Simulation summary

| compound | symmetry | case | theory | result | lab value |
|---|---|---|---|---|---|
| hexagonal praseodymium palladium silicide (Pr₂PdSi₃) | P6/mmm | - | r2SCAN, with independent particles | thin-film extinction coefficient (k) at λ = 248 nm 2.19; film refractive index at 248 nm 1.95 | - |
| KBiO2 | C2/c | - | HSE06 | average volume per atom 20 A^3/atom | volume 18.92 Å³/atom (diffraction) |
| monoclinic BaMn₂O₉P₂ | C2 | - | r2SCAN+U | bulk modulus B 66 GPa | - |
| hexagonal La-Ga compound LaGa₂ | P6/mmm | element: Ga | r2SCAN, harmonic | lowest zone-center optical phonon frequency from r2SCAN (imaginary modes shown as negative) 60 cm-1; highest zone-centre mode frequency from r²SCAN, neglecting LO–TO splitting 246 cm-1; r2SCAN frequency of the softest cell-doubling mode (imaginary shown as negative) 36 cm-1; r2SCAN most negative phonon frequency (0 if no imaginary modes) 0 cm-1; ω_max (r2SCAN) 247 cm-1; ⟨ωph⟩ (r2SCAN) 128 cm-1 | - |